First-principles data

Formula & Method & Atomic volume [A^3/atom] & expt. \\
\hline
monoclinic samarium oxide & HSEsol & 14.5 & volume = 14.97 Å³/atom (diffraction) \\